Simulation summary

1. IrMg2CuO6 (011) surface (P2_1/c): r2SCAN surface energy γ 1.26 J/m2
2. TiZr2PbO8 (11-1) surface (P2): r2SCAN NH3 adsorption energy at a metal or metalloid cation site -1.49 eV
3. Sc7TaW12O48 (P1): r2SCAN (remark: the magnetic order is undecided) maximum local moment m_max 0.42 Bohr magnetons, net magnetization 0.02 T
4. defect chalcopyrite CdIn2Te4 (I-4): HSE06 computed lowest direct bandgap 1.66 eV, computed band gap including spin-orbit coupling 1.35 eV [measured: smallest direct gap = 1.25 eV, band gap = 1.15 eV (293 K, indirect, unpolarized, optical absorption)]
5. CuSnF6 (P-1): r²SCAN+rVV10 mean atomic volume 12.5 A^3/atom [measured: volume = 13.44 Å³/atom (diffraction)]
6. Bi2SbTe3 (P-3m1): r2SCAN net magnetization 0.00 Bohr magnetons per atom
7. Cu2Sr4O7 (P2_1/c): r2SCAN crystal density 5.45 g/cc, formation energy ΔEcp relative to the most competing phases -33 meV/atom, crystal binding energy relative to isolated atoms 4.88 eV per atom
8. ordered MgSnSb1.875As0.125 (C2): HSEsol mean atomic volume 33.3 A^3/atom
9. Y10Ge3Bi3 (P-62m): r²SCAN+rVV10 G 41 GPa, tensile modulus 103 GPa
10. B2 OsHf (100) surface: r2SCAN electron work function 3.33 eV
11. Sc4ZrN4 (R-3m), (10-17) surface: r2SCAN surface energy γ 1.54 J/m2
12. Mo8OsSc15O48 (Fmm2): r2SCAN computed electronic band gap 0.20 eV
13. GaHf2Sb3 (P-4m2), O_i: r2SCAN E_bind (single O interstitial) 2.66 eV, effective volume of one added oxygen atom 12.9 Å^3, net cell magnetic moment change ΔM for one added O atom 0.00 Bohr magnetons
14. AlFe5Si4 (112) surface (P4/mmm), non-spin-polarized: r2SCAN surface energy γ 2.63 J/m2
15. L21 AlNbRu2 (211) surface: r²SCAN+rVV10 surface energy γ 3.46 J/m2
16. Pu2Hg3Bi3 (Pmmm): r2SCAN formation energy -0.40 eV per atom